We ran GGA-PBEsol on AlPd2Y in P63/mmc, No. 194 and found that its formation energy is -0.94 eV/atom.

When ordered CdS0.25Te0.625Se0.125 in P1, No. 1 is calculated with SevenNet-l3i5 (machine-learned potential), the transverse speed of sound in a polycrystal is 1.536 km/s and the elastic Debye temperature is 160.7 K.

We ran GGA-PBEsol on MgZnInSn in P3m1 and found that its bulk modulus is 45 GPa.

We ran HSE on In6P5Sb in C222, No. 21 (on the lattice of In6P5As) and found that its calculated smallest direct gap is 1.118 eV. Measurements on In6P5Sb (alloy, F-43m) find a band gap of 1.03 eV (film, 10 K, fit to optical absorption spectrum).

We ran r²SCAN on AgCaSiGe2 in I4mm, No. 107 and found that its formation energy is -0.19 eV/atom.

We ran r²SCAN on Y2Si2Se7 in C2/m, No. 12 and found that its density is 4.183 g/cm³, its mean distance to the nearest neighbour is 2.365 Å, its lattice constant a is 9.221 Å, its lattice constant b is 11.25 Å, its lattice constant c is 6.154 Å and its β of the conventional cell is 101.9 °.

We ran GGA-PBEsol on ordered AlP0.5Sb0.5 in Cm, No. 8 (on the lattice of Ga2PSb) (remark: without LO-TO splitting) and found that its highest zone-center phonon frequency is 428 cm-1.

When Sn4GeSe6 in C2/m, No. 12 is calculated with HSE, the calculated band gap is 0.00 eV.

We ran PET-OMat-S+D3(BJ) (machine-learned potential) on Zn2SnGeP4 in I-4 and found that its volume is 21.0 Å³/atom.

When LaY2LuO6 in P3m1 is calculated with LDA, the volume is 13.4 Å³/atom.

We ran HSE on In4AlN5 in R3m (-3% uniaxial strain along [1-100]) and found that its calculated smallest direct gap is 0.893 eV, its energy relative to the unstrained cell is 7.040 meV/atom and its uniaxial stress, positive in tension is -5.038 GPa.

We ran HISS on CdZn2BeS4 in P-42m, No. 111 and found that its calculated smallest direct gap is 3.857 eV.